compound, symmetry, method, rigidity modulus μ of the isotropic aggregate [GPa], isotropic Young's modulus [GPa], aggregate Poisson's ratio, second-order elastic constant C11 [GPa], second-order elastic constant C12 [GPa], second-order elastic constant C13 [GPa], measured
orthorhombic calcium stannate, -, rev-vdW-DF2, 80.2, 204, 0.274, 279, 93.0, 110, "shear modulus = 89.3 GPa (powder, ultrasonic interferometry)"
Nb4AlC3, P63/mmc, RPBE, 144, 350, 0.220, 412, 117, 122, "shear modulus = 127 GPa, Young's modulus = 306 GPa (413 MAX phase), Poisson's ratio = 0.2 (413 MAX phase)"
rhombohedral boron carbide, -, vdW-DF-cx, 170, 409, 0.200, 492, 120, 75.9, "shear modulus = 190 GPa (300 K), Young's modulus = 450 GPa (rhombohedral, 293 K), Poisson's ratio = 0.207 (B4C type)"
epsilon-iron monosilicide, -, MS2, 176, 426, 0.212, 462, 139, 139, "shear modulus = 116.5 GPa (ultrasonic interferometry with synchrotron X-rays), Young's modulus = 310 GPa, C11 = 346.3 GPa (single crystal, 6.5 K, ultrasonic pulse-echo), C12 = 112.9 GPa (single crystal, 292.8 K, ultrasonic pulse-echo)"